Simulation summary

1. tetragonal HgTe (P4_2/mnm, tetragonal), +0.5% biaxial strain in the (001) plane: hybrid DFT (HSE06) calculated band gap 0.00 eV; vs measured: unstrained HgTe (F-43m): band gap 0 eV (a semimetal, at an unstated temperature)
2. monoclinic ScNbO4 (P2/c, monoclinic), on the lattice of AlNbO4: AM05 calculated band gap 3.15 eV; vs measured: unstrained ScNbO4 (monoclinic wolframite-type, P2/c): band gap 4.8 eV (powder, UV-vis diffuse reflectance)
3. rhombohedral CaTiO3 (R-3, rhombohedral): PBEsol+DMFT calculated band gap 4.94 eV; vs measured: CaTiO3 (orthorhombic perovskite, Pnma): band gap 3.46 eV
4. Hf2PbC MAX phase, +0.75% biaxial strain in the (0001) plane: hybrid DFT (HSE06) calculated band gap 0.00 eV
5. trigonal InSbCl6 (P312, trigonal): HSE06+D3 calculated band gap 3.84 eV
6. rhombohedral Ge5Si3 (R3m, rhombohedral): DFT (LDA) calculated band gap 0.52 eV
7. Zr2NiGa3 (R-3m): WC calculated band gap 0.00 eV
8. ZnSeO4 (I41/a): hybrid DFT (HSE06) calculated band gap 4.26 eV
9. CdI2-type TiTe2, +1% uniaxial strain along [1-100]: HSE06+D3(BJ) calculated band gap 0.00 eV; vs measured: unstrained TiTe2 (P-3m1): band gap 0 eV (metallic, no gap)
10. trigonal SrMg2N2 (P-3m1, trigonal), +1.5% uniaxial strain along [1-100], other dimensions held: AM05 calculated band gap 1.74 eV
11. cubic Ag3AsSe4 (P-43m, cubic), -2.4% biaxial strain in the (111) plane: HISS (remark: doubtful) calculated band gap 0.76 eV
12. monoclinic SnH4 (C2/c, monoclinic): DFT (LDA) calculated band gap 3.56 eV